Calculations on ordered Mg0.75Zn0.25O (No. 156) (-0.75% (0001) biaxial strain) with PET-OMat-S (machine-learned potential) yield a mean lattice thermal conductivity at 300 K of 41.24 W/(m K), a lattice thermal conductivity across the c axis at 300 K of 50.71 W/(m K), a lattice thermal conductivity along the c axis at 300 K of 22.30 W/(m K) and a mean lattice thermal conductivity at 300 K with a single isotope of each element of 45.00 W/(m K).
With PET-OMAD-S+D3(BJ) (machine-learned potential), we obtain for GaAl2P3 (No. 156) a mean lattice thermal conductivity at 300 K of 43.95 W/(m K), a lattice thermal conductivity across the c axis at 300 K of 49.04 W/(m K), a lattice thermal conductivity along the c axis at 300 K of 33.79 W/(m K) and a mean lattice thermal conductivity at 300 K with a single isotope of each element of 44.93 W/(m K).
Calculations on NaGaGeO4 (No. 82) with DFT-r2SCAN yield a mean lattice thermal conductivity at 300 K of 4.060 W/(m K), a lattice thermal conductivity across the c axis at 300 K of 4.246 W/(m K), a lattice thermal conductivity along the c axis at 300 K of 3.689 W/(m K) and a mean lattice thermal conductivity at 300 K with a single isotope of each element of 4.070 W/(m K).
Calculations on AlTe (aluminium monotelluride) (No. 166) with rev-vdW-DF2 (remark: doubtful: two programs disagree under rev-vdW-DF2) yield a mean lattice thermal conductivity at 300 K of 10.41 W/(m K), a lattice thermal conductivity across the c axis at 300 K of 14.84 W/(m K) and a mean lattice thermal conductivity at 300 K with a single isotope of each element of 11.17 W/(m K).
Calculations on GaAl2Sb3 (P3m1) with PET-OMAD-S (machine-learned potential) yield a mean lattice thermal conductivity at 300 K of 29.92 W/(m K), a lattice thermal conductivity across the c axis at 300 K of 30.73 W/(m K), a lattice thermal conductivity along the c axis at 300 K of 28.31 W/(m K) and a mean lattice thermal conductivity at 300 K with a single isotope of each element of 30.46 W/(m K).
Calculations on Sn4S7Se (R3m) (at 4.5 GPa) with PET-OMat-S (machine-learned potential) yield a mean lattice thermal conductivity at 300 K of 7.210 W/(m K), a lattice thermal conductivity across the c axis at 300 K of 7.009 W/(m K), a lattice thermal conductivity along the c axis at 300 K of 7.612 W/(m K) and a mean lattice thermal conductivity at 300 K with a single isotope of each element of 7.368 W/(m K).
Calculations on CuPO4 (No. 82) with PET-MAD-S 1.6 (machine-learned potential) yield a mean lattice thermal conductivity at 300 K of 13.03 W/(m K), a lattice thermal conductivity across the c axis at 300 K of 16.42 W/(m K), a lattice thermal conductivity along the c axis at 300 K of 6.248 W/(m K) and a mean lattice thermal conductivity at 300 K with a single isotope of each element of 13.11 W/(m K).
Calculations on B2PSb (No. 160) with PET-OMAD-S (machine-learned potential) yield a mean lattice thermal conductivity at 300 K of 124.9 W/(m K), a lattice thermal conductivity across the c axis at 300 K of 136.6 W/(m K), a lattice thermal conductivity along the c axis at 300 K of 101.4 W/(m K) and a mean lattice thermal conductivity at 300 K with a single isotope of each element of 145.2 W/(m K).
With PET-OMAD-S (machine-learned potential), we obtain for Al3PSb2 (No. 156) (-1.6% uniaxial strain parallel to [0001]) a mean lattice thermal conductivity at 300 K of 17.68 W/(m K), a lattice thermal conductivity across the c axis at 300 K of 19.70 W/(m K), a lattice thermal conductivity along the c axis at 300 K of 13.65 W/(m K) and a mean lattice thermal conductivity at 300 K with a single isotope of each element of 17.90 W/(m K).
With DFT-PBEsol, we obtain for anatase titanium(IV) oxide (-0.8% uniaxial strain parallel to [001]) (remark: doubtful: two programs disagree under PBEsol) a mean lattice thermal conductivity at 300 K of 9.580 W/(m K), a lattice thermal conductivity across the c axis at 300 K of 11.10 W/(m K) and a mean lattice thermal conductivity at 300 K with a single isotope of each element of 9.612 W/(m K). Experimentally, TiO2 (I41/amd) has a thermal conductivity of 13.9 W/(m K) (film, 345 nm, in the basal plane, 295 K, beam-offset time-domain thermoreflectance). Experimentally, TiO2 (anatase, I41/amd) has a thermal conductivity of 5.7 W/(m K) (300 nm polycrystalline sputtered film, through-thickness, electrical conductivity below 3 S/m, pulsed light heating thermoreflectance).
Calculations on CdHg2Te3 (No. 119) with DFT-r2SCAN (remark: doubtful: two programs disagree under PBEsol) yield a mean lattice thermal conductivity at 300 K of 0.959 W/(m K), a lattice thermal conductivity across the c axis at 300 K of 1.036 W/(m K), a lattice thermal conductivity along the c axis at 300 K of 0.806 W/(m K) and a mean lattice thermal conductivity at 300 K with a single isotope of each element of 0.961 W/(m K).
With PET-MAD-S 1.6+D3(BJ) (machine-learned potential), we obtain for wurtzite MgTe (P63mc) (at 2 GPa) a mean lattice thermal conductivity at 300 K of 8.732 W/(m K), a lattice thermal conductivity across the c axis at 300 K of 8.119 W/(m K), a lattice thermal conductivity along the c axis at 300 K of 9.957 W/(m K) and a mean lattice thermal conductivity at 300 K with a single isotope of each element of 9.038 W/(m K).
With PET-OMAD-S (machine-learned potential), we obtain for ordered Ga0.25Al0.75N (No. 38) (-1% (001) biaxial strain) a mean lattice thermal conductivity at 300 K of 125.2 W/(m K) and a mean lattice thermal conductivity at 300 K with a single isotope of each element of 131.1 W/(m K).
Calculations on TiGeO4 (No. 119) with PET-OMAD-S (machine-learned potential) yield a mean lattice thermal conductivity at 300 K of 17.34 W/(m K), a lattice thermal conductivity across the c axis at 300 K of 19.48 W/(m K), a lattice thermal conductivity along the c axis at 300 K of 13.07 W/(m K) and a mean lattice thermal conductivity at 300 K with a single isotope of each element of 17.60 W/(m K).
With DFT-r2SCAN, we obtain for BSb (boron antimonide) (No. 216) a mean lattice thermal conductivity at 300 K of 394.1 W/(m K) and a mean lattice thermal conductivity at 300 K with a single isotope of each element of 761.8 W/(m K).
With DFT-r2SCAN, we obtain for BaCu2O2 (No. 141) (under 3 GPa) a mean lattice thermal conductivity at 300 K of 3.574 W/(m K), a lattice thermal conductivity across the c axis at 300 K of 3.877 W/(m K), a lattice thermal conductivity along the c axis at 300 K of 2.967 W/(m K) and a mean lattice thermal conductivity at 300 K with a single isotope of each element of 3.595 W/(m K).
Calculations on α-anhydrous magnesium chloride with PET-MAD-S 1.6+D3(BJ) (machine-learned potential) yield a mean lattice thermal conductivity at 300 K of 7.524 W/(m K), a lattice thermal conductivity across the c axis at 300 K of 10.61 W/(m K), a lattice thermal conductivity along the c axis at 300 K of 1.359 W/(m K) and a mean lattice thermal conductivity at 300 K with a single isotope of each element of 7.712 W/(m K).
Calculations on CsZnAs (No. 194) with DFT-r2SCAN (remark: doubtful: two programs disagree under PBEsol) yield a mean lattice thermal conductivity at 300 K of 2.782 W/(m K), a lattice thermal conductivity across the c axis at 300 K of 3.460 W/(m K), a lattice thermal conductivity along the c axis at 300 K of 1.426 W/(m K) and a mean lattice thermal conductivity at 300 K with a single isotope of each element of 2.821 W/(m K).
With DFT-r2SCAN, we obtain for Be4Se3O (No. 215) a mean lattice thermal conductivity at 300 K of 32.58 W/(m K) and a mean lattice thermal conductivity at 300 K with a single isotope of each element of 35.96 W/(m K).
With PET-MAD-S 1.6 (machine-learned potential), we obtain for SiSe2 (silicon(IV) selenide) (No. 122) a mean lattice thermal conductivity at 300 K of 6.551 W/(m K), a lattice thermal conductivity across the c axis at 300 K of 5.975 W/(m K), a lattice thermal conductivity along the c axis at 300 K of 7.702 W/(m K) and a mean lattice thermal conductivity at 300 K with a single isotope of each element of 6.875 W/(m K).
With DFT-PBEsol, we obtain for wurtzite zinc monoselenide a mean lattice thermal conductivity at 300 K of 17.32 W/(m K), a lattice thermal conductivity across the c axis at 300 K of 17.12 W/(m K) and a mean lattice thermal conductivity at 300 K with a single isotope of each element of 18.10 W/(m K). Experimentally, ZnSe (F-43m) has a thermal conductivity of 18 W/(m K) (polycrystal, CVD) and a thermal conductivity of 18 W/(m K) (300 K, CVD material).
With PET-MAD-S 1.6 (machine-learned potential), we obtain for spinel dimagnesium silicate (-3% uniaxial strain parallel to [111]) a mean lattice thermal conductivity at 300 K of 34.30 W/(m K), a lattice thermal conductivity across the c axis at 300 K of 33.43 W/(m K), a lattice thermal conductivity along the c axis at 300 K of 36.05 W/(m K) and a mean lattice thermal conductivity at 300 K with a single isotope of each element of 35.40 W/(m K). In the lab, unstrained Mg2SiO4 (forsterite, Pnma) shows a thermal conductivity of 3.3 W/(m K) (ceramic), a thermal conductivity of 5.03 W/(m K) (293 K) and a thermal conductivity of 3 W/(m K) (ceramic, approximate typical value).
Calculations on InP (indium monophosphide) with DFT-PBEsol yield a mean lattice thermal conductivity at 300 K of 65.76 W/(m K) and a mean lattice thermal conductivity at 300 K with a single isotope of each element of 66.48 W/(m K). Measurements on it find a thermal conductivity of 68 W/(m K) (300 K, handbook value).
With PET-OMat-S (machine-learned potential), we obtain for 8H-carborundum (No. 186) (under 7.5 GPa) a mean lattice thermal conductivity at 300 K of 391.9 W/(m K), a lattice thermal conductivity across the c axis at 300 K of 446.7 W/(m K), a lattice thermal conductivity along the c axis at 300 K of 282.5 W/(m K) and a mean lattice thermal conductivity at 300 K with a single isotope of each element of 446.1 W/(m K). In the lab, SiC (4H, P63mc) shows a thermal conductivity of 4.9 W/(cm K), or 490 W/(m K) (very high purity, lightly n-type). In the lab, SiC (4H, P63mc) at ambient pressure shows a thermal conductivity of 345 W/(m K) (single crystal, along c, 300 K, semi-insulating). In the lab, SiC (6H, P63mc) at ambient pressure shows a thermal conductivity of 490 W/(m K) (single crystal, in the basal plane, 300 K, high purity).
With PET-OMAD-S (machine-learned potential), we obtain for ordered Ge0.25Si0.75 (No. 115) (+1.5% (001) biaxial strain) a mean lattice thermal conductivity at 300 K of 63.50 W/(m K), a lattice thermal conductivity across the c axis at 300 K of 67.94 W/(m K), a lattice thermal conductivity along the c axis at 300 K of 54.62 W/(m K) and a mean lattice thermal conductivity at 300 K with a single isotope of each element of 69.81 W/(m K). Measurements on Ge0.25Si0.75 (alloy, amorphous) find a thermal conductivity of 0.76 W/(m K) (298 K, sputtered film, out-of-plane) and a thermal conductivity of 0.76 W/(m K) (298 K, cross-plane, sputtered film).
Calculations on A-type lanthanum sesquioxide (strained +3.6% in shear between [0001] and [11-20]) with PET-MAD-S 1.6+D3(BJ) (machine-learned potential) yield a mean lattice thermal conductivity at 300 K of 3.703 W/(m K), a lattice thermal conductivity across the c axis at 300 K of 3.894 W/(m K), a lattice thermal conductivity along the c axis at 300 K of 3.321 W/(m K) and a mean lattice thermal conductivity at 300 K with a single isotope of each element of 3.704 W/(m K).
With PET-OMAD-S+D3(BJ) (machine-learned potential), we obtain for sulvanite-type copper vanadium telluride a mean lattice thermal conductivity at 300 K of 3.156 W/(m K) and a mean lattice thermal conductivity at 300 K with a single isotope of each element of 3.201 W/(m K).
With DFT-r2SCAN, we obtain for roquesite (copper indium disulfide) (under 1.5 GPa) (remark: doubtful: differences from other cells or methods may come from unequal k-meshes, smearings or other settings) a mean lattice thermal conductivity at 300 K of 10.16 W/(m K), a lattice thermal conductivity across the c axis at 300 K of 9.926 W/(m K), a lattice thermal conductivity along the c axis at 300 K of 10.64 W/(m K) and a mean lattice thermal conductivity at 300 K with a single isotope of each element of 10.21 W/(m K). As measured, CuInS2 (chalcopyrite, I-42d) at ambient pressure has a thermal conductivity of 0.037 W/(cm K).
Calculations on Sn3As4 (No. 215) with PET-OMAD-S (machine-learned potential) yield a mean lattice thermal conductivity at 300 K of 5.324 W/(m K) and a mean lattice thermal conductivity at 300 K with a single isotope of each element of 5.522 W/(m K).
Calculations on ScZnAlO4 (No. 160) (-2.4% uniaxial strain parallel to [0001]) with DFT-r2SCAN yield a mean lattice thermal conductivity at 300 K of 17.86 W/(m K), a lattice thermal conductivity across the c axis at 300 K of 21.20 W/(m K), a lattice thermal conductivity along the c axis at 300 K of 11.18 W/(m K) and a mean lattice thermal conductivity at 300 K with a single isotope of each element of 18.21 W/(m K).
Calculations on 1T-stannic selenide with rVV10 yield a mean lattice thermal conductivity at 300 K of 3.808 W/(m K), a lattice thermal conductivity across the c axis at 300 K of 5.121 W/(m K) and a mean lattice thermal conductivity at 300 K with a single isotope of each element of 3.858 W/(m K). When it is measured, the thermal conductivity is 6.9 W/(m K) (single crystal, in the basal plane, 300 K, laser flash).
With PET-OMAD-S (machine-learned potential), we obtain for kesterite copper zinc tin sulphide a mean lattice thermal conductivity at 300 K of 9.957 W/(m K), a lattice thermal conductivity across the c axis at 300 K of 9.941 W/(m K), a lattice thermal conductivity along the c axis at 300 K of 9.990 W/(m K) and a mean lattice thermal conductivity at 300 K with a single isotope of each element of 10.12 W/(m K). Experiment gives it a thermal conductivity of 5.1 W/(m K) (single crystal, 295 K, 3-omega method) and a thermal conductivity of 4.72 W/(m K) (300 K).